r2SCAN+U gives AlVO3 in C2/c a theoretical least direct gap of 1.59 eV. r²SCAN gives BeFeSi<sub>2</sub> in Fm-3m an energy of formation of 0.22 eV/atom. HSE gives NaMn<sub>6</sub>O<sub>12</sub>P in I4<sub>1</sub>/acd a theoretical least direct gap of 2.69 eV and a density of 4.61 g/cm³. r²SCAN predicts that Ga<sub>4</sub>Co<sub>2</sub>Fe in R-3m has a density of 8.18 g/cm³, a cohesive energy of 3.77 eV/atom and a states at Fermi level of 0.453 per eV per atom. r2SCAN with spin-orbit coupling, self-consistent predicts that CoFeGe4 in P4/nbm, No. 125 has a self-consistent anisotropy constant K in r2SCAN of 0.82 MJ/m³ and a self-consistent anisotropy energy per magnetic atom in r2SCAN of 0.435 meV. r²SCAN gives Nb<sub>2</sub>Li<sub>3</sub>O<sub>6</sub> in R32 a volume of 9.8 Å³/atom. r²SCAN gives MgW3N6 in R3m a bulk modulus of 326 GPa. PBEsol+DMFT at 600 K with a fixed double counting, paramagnetic gives FeMn<sub>2</sub>B<sub>2</sub> in P4/mbm (double counting: fixed, bands: pbesol, kelvin: 600) a paramagnet's gap by DMFT of 0.0 eV, a mass enhancement by DMFT of 3.36, an electronic heat capacity coefficient γ by DMFT, per formula unit of 86.7 mJ/(mol K²), a lasting local moment by DMFT of 1.37 μB and an instantaneous local moment by DMFT of 2.32 μB. AFQMC on cohesion (with the RPA's size correction) gives BeCN<sub>2</sub> in Cmc2<sub>1</sub> a cohesive energy by AFQMC of 5.75 eV per atom and a share of the cohesive energy that comes from correlation of 36 %. r²SCAN gives AlMnBa<sub>2</sub>N<sub>3</sub> in P6<sub>3</sub>mc a volume of 20.3 Å³/atom. r2SCAN+rVV10 gives RuFeCo<sub>2</sub>S<sub>5</sub> in I-4 an energy of formation of -0.50 eV/atom. HSE gives K2Se2O7 in C2/c a volume of 17.2 Å³/atom. r²SCAN gives Mo7C2 in I4/mmm a net moment of 0.00 μB/atom. HSE predicts that V<sub>2</sub>AlO<sub>4</sub> in I-4m2 has a net moment of 0.00 μB/atom. r2SCAN+U predicts that nickel tungstate in P2<sub>1</sub>2<sub>1</sub>2 has a volume of 10.8 Å³/atom. Measurements on NiWO4 (P2/c) find a volume of 10.65 Å³/atom (diffraction). r²SCAN gives Sc<sub>2</sub>Zn<sub>2</sub>O<sub>5</sub> in C2/c an energy of formation of -2.80 eV/atom. HSE06 with spin-orbit coupling predicts that Si<sub>2</sub>BAs in I-42d has a theoretical band gap of 0.58 eV. r²SCAN gives In<sub>6</sub>Nb<sub>3</sub>Si in C2/m an energy of formation of -0.20 eV/atom. HSE predicts that Os<sub>2</sub>MgO<sub>6</sub> in Pnn2 has a theoretical least direct gap of 2.00 eV, a density of 8.06 g/cm³ and an energy above competing phases of 62 meV/atom. r²SCAN predicts that Fe<sub>2</sub>BaO<sub>3</sub> in I4<sub>1</sub>/amd has a net moment of 0.00 μB/atom. r²SCAN predicts that Bi3Os3O11 in Pn-3 has an energy of formation of -1.22 eV/atom. r2SCAN+rVV10 predicts that the (401) surface of BaMgSb2 in Pnma has a surface energy of 0.60 J/m2. r²SCAN gives Ca5VP4 in R-3m an energy of formation of -0.97 eV/atom. r²SCAN gives AuNO<sub>3</sub> in Cmcm a bulk modulus of 14 GPa.